Formula & Space group & Method & Volume [Å^3/atom] & experimental value \\
\hline
hcp Pd & - & SevenNet-l3i5 (machine-learned potential) & 16 & Pd (Fm-3m): volume = 14.75 Å³/atom (diffraction) \\
RbAgB$_2$F$_8$ & Amm2 & AM05 & 16 & - \\
ferroelectric LiNbO3 & R3c & DFT-r2SCAN & 11 & volume = 10.63 Å³/atom (293 K, diffraction) \\
rutile HfO$_2$ & P4$_2$/mnm & DFT-PBEsol & 12 & HfO2 (P21/c): volume = 11.53 Å³/atom (diffraction) \\
AlBN$_2$ & Amm2 & DFT (LDA) & 10 & - \\
MgCd2Te3 & P3m1 & DFT-PBE & 36 & - \\
HfTaSi$_4$ & F222 & DFT-PBE & 15 & - \\
ordered Sn$_{0.5}$Ge$_{0.5}$O$_2$ & I-4m2 & DFT-r2SCAN & 12 & - \\
Mn$_3$ZnF$_8$ & P2/m & LDA+U & 12 & - \\
zinc-blende ScN & - & DFT-PBE & 15 & ScN (Fm-3m): volume = 10.94 Å³/atom (diffraction) \\
2H-WSSe & P6$_3$mc & PBE+D3(BJ) & 19 & - \\
LaAsTe & Pnma & PET-OMat-S+D3(BJ) (machine-learned potential) & 28 & volume = 28.05 Å³/atom (153 K, diffraction) \\
YNbO$_4$ & P2/c & SevenNet-0 (machine-learned potential) & 13 & YNbO4 (C2/c): volume = 12.36 Å³/atom (diffraction) \\
Cd$_3$F$_2$Br$_3$Cl & Fmm2 & SevenNet-0 (machine-learned potential) & 31 & - \\
c-BN & - & PET-OMat-S (machine-learned potential) & 6 & volume = 5.91 Å³/atom (diffraction) \\
HgI2-type ZnCl$_2$ & - & vdW-DF-cx & 25 & ZnCl2 (P21/c): volume = 25.33 Å³/atom (diffraction) \\